{"compound": "BiNaTe2", "space_group": "R3m", "method": "PET-OMat-S (machine-learned potential)", "remark": "doubtful: it relaxed to a cell whose proportions differ from the given one's by over 8%", "bulk modulus [GPa]": 16}
{"compound": "wakefieldite (cerium orthovanadate)", "system": "+0.8% equibiaxial strain in (100)", "method": "SevenNet-l3i5 (machine-learned potential)", "V/N [Å³ per atom]": 14.7, "measured": "unstrained CeVO4 (I41/amd): volume 14.62 Å³/atom (diffraction)"}
{"compound": "HfTi2NbN4", "space_group": "Pmm2", "system": "at 4.5 GPa", "method": "DFT (PBEsol)", "V/N [Å³ per atom]": 10.1}
{"compound": "PdS2Te2Zr", "space_group": "P2/m", "method": "r2SCAN meta-GGA", "min. S–1NN distance [Å]": 2.405, "maximum distance from S to its first-shell neighbors [Å]": 2.544}
{"compound": "Ga2LuO6Y", "space_group": "P4/mmm", "method": "HSE06@PBE", "calculated E_gap [eV]": 4.67}
{"compound": "BiBrHg2", "space_group": "R3m", "method": "DFT (PBE)", "mean density of states in a window of roughly ±0.2 eV centred on EF [states/eV per atom]": 0.186}
{"compound": "SSeSn", "space_group": "Cc", "system": "uniaxial strain ∥ [010]: +1.6%", "method": "PBE0", "calculated E_gap [eV]": 3.25, "measured": "SSeSn (alloy, P-3m1): band gap 1.59 eV (nanostructure, diffuse reflectance)"}
{"compound": "Ru3TaTi2", "space_group": "P4/mmm", "method": "PET-OMAD-S (machine-learned potential)", "bulk modulus [GPa]": 219}